{"formula": "ordered GaP₀.₅As₀.₅", "sg": "P3m1, trigonal", "case": "+3% shear strain between [11-20] and [1-100]", "xc": "GFN1-xTB (tight binding)", "E_strained − E_unstrained [meV atom⁻¹]": 2.260, "shearing stress (τ) [GPa]": 1.051}
{"formula": "NbSiC₂", "sg": "P6₃mc, hexagonal", "case": "at 12 GPa", "xc": "PET-OMAD-S (machine-learned potential)", "cell volume per atom [Å³ per atom]": 11.6}
{"formula": "AlBAs₂", "sg": "R3m, rhombohedral", "xc": "GLLB-SC", "electron band mass [mₑ]": 0.11}
{"formula": "Ga₂SiTe", "sg": "P3m1, trigonal", "case": "-1% biaxial strain in the (0001) plane", "xc": "r2SCAN+rVV10", "cell volume per atom [Å³ per atom]": 25.0}
{"formula": "ordered Mg₀.₅Cd₀.₅Se₀.₇₅Te₀.₂₅", "sg": "P3m1, trigonal", "xc": "r2SCAN", "incompressibility [GPa]": 47}
{"formula": "indium sulfide InS", "sg": "P6₃/mmc, hexagonal", "xc": "PBE+D3(BJ)", "remark": "without LO-TO splitting", "highest Γ-point phonon frequency [cm^-1]": 288, "experiment": "InS (Pnnm): highest zone-centre phonon 317.6 cm⁻¹ (single crystal, 300 K, Raman scattering)"}
{"formula": "ReO3-type WO₃", "xc": "r2SCAN", "calculated Eg^dir [eV]": 2.046, "experiment": "WO3 (P21/c): smallest direct gap 3.5 eV (direct optical gap, photoelectrochemical)"}
{"formula": "CoGe2", "sg": "Cmce", "case": "-0.5% biaxial strain in the (001) plane", "xc": "PBEsol", "cell volume per atom [Å³ per atom]": 13.9}
{"formula": "copper zinc telluride CuZnTe₂", "sg": "Pmc2₁, orthorhombic", "xc": "SevenNet-l3i5 (machine-learned potential)", "remark": "without LO-TO splitting", "highest Γ-point phonon frequency [cm^-1]": 170}
{"formula": "GeI₂", "case": "nanosheet", "xc": "PBE", "electron affinity χ [eV]": 3.83}
{"formula": "intermetallic MnFePt₂Ni₄", "sg": "Pmm2, orthorhombic", "xc": "TPSS", "electronic DOS in a window of about ±0.2 eV centered on the Fermi energy [states/eV per atom]": 0.631, "electron spin polarization in an energy window around EF [%]": -35.10, "maximum atom-resolved spin moment [μ_B]": 3.575}
{"formula": "C11b WSi₂", "case": "-2.25% uniaxial strain along [100], other dimensions held", "xc": "PET-OMAD-S (machine-learned potential)", "frequency of the lowest Γ-point optical mode (negative values denote imaginary frequencies) [cm^-1]": 270.7}
{"formula": "rocksalt InN", "case": "+0.75% biaxial strain in the (001) plane", "xc": "PBEsol", "cell volume per atom [Å³ per atom]": 12.7, "experiment": "unstrained InN (P63mc): volume 15.39 Å³/atom (diffraction)"}
{"formula": "monoclinic Li₂SO₄", "case": "-1% uniaxial strain along [010]", "xc": "HSE06@PBE", "calculated Eg^dir [eV]": 7.973}
{"formula": "Ni", "sg": "Fm-3m", "case": "spins ferromagnetic", "xc": "PBE", "magnetization M [μB/atom]": 0.61, "experiment": "Ni (fcc, Fm-3m): saturation moment per atom 0.616 μB (ground state, T = 0)"}
{"formula": "vanadium tin sulfide VSn₂S₆", "sg": "P3̄m1, trigonal", "xc": "LDA", "magnetization M [μB/atom]": 0.11}